Calculations on elpasolite HoNaRb2F6 with r2SCAN+rVV10 yield a volume per atom of 16.7 Å³/atom.

Measurements on ZnPtF6 (R-3) find a volume of 12.37 Å³/atom (diffraction). Calculations on ZnPtF6 [R-3] with r²SCAN yield a volume per atom of 12.3 Å³/atom.

Calculations on AgLuS2 [I4_1md, No. 109] with r2SCANh yield a volume per atom of 21.1 Å³/atom.

Calculations on Mo2Sc3Na5O10 [C2/m, No. 12] with r²SCAN yield a volume per atom of 11.4 Å³/atom.

Calculations on TiKO2F perovskite [P4/mmm, No. 123] with r²SCAN yield a volume per atom of 12.2 Å³/atom.

With r²SCAN, we obtain for Al2LuF9 [P-3m1, No. 164] a volume per atom of 13.9 Å³/atom.

With r2SCAN+rVV10, we obtain for Mn2Li2OSe2 [I4/mmm, No. 139] a volume per atom of 16.4 Å³/atom.

Calculations on K2WCl6 [C2/m] with r2SCAN+U yield a volume per atom of 27.4 Å³/atom.